ordered NaCd0.5Zn0.5F3 (space group Fm-3m) by optB88-vdW -> volume 15.0 Å³ per atom
Ga3Zn3Cd2 (space group R32), +1% biaxial strain in the (0001) plane by PBEsol -> volume 17.6 Å³ per atom
Sc6In2BN (space group P4/mmm) by r2SCAN -> volume 19.1 Å³ per atom
Al5CuFeLa (space group Imm2) by optB88-vdW -> volume 17.8 Å³ per atom
InSb (indium antimonide) (space group R-3m) by PBEsol -> volume 27.5 Å³ per atom; vs measured: InSb (F-43m): volume = 33.85 Å³/atom (diffraction)
Hf3SiC (space group Cmcm), -0.8% biaxial strain in the (001) plane by PBEsol -> volume 15.9 Å³ per atom
Cu3AsS4 (space group Pc) by LDA -> volume 17.1 Å³ per atom; vs measured: Cu3AsS4 (Pmn21): volume = 18.46 Å³/atom (diffraction)
ordered Hg0.2Zn0.8S0.6Se0.4 (space group Imm2) by PET-OMat-S (machine-learned potential) -> volume 22.8 Å³ per atom
B2Al3N4P (space group I-4m2) by PBEsol -> volume 9.8 Å³ per atom
CuK5As2 (space group R-3m) by PET-OMat-S (machine-learned potential) -> volume 31.9 Å³ per atom; vs measured: CuK5As2 (P63/mmc): volume = 29.38 Å³/atom (diffraction)
Ir2Pb (space group Pnma) by HSE06 -> volume 16.8 Å³ per atom
PtMnO4 (space group C2/m) by BEEF-vdW -> volume 12.4 Å³ per atom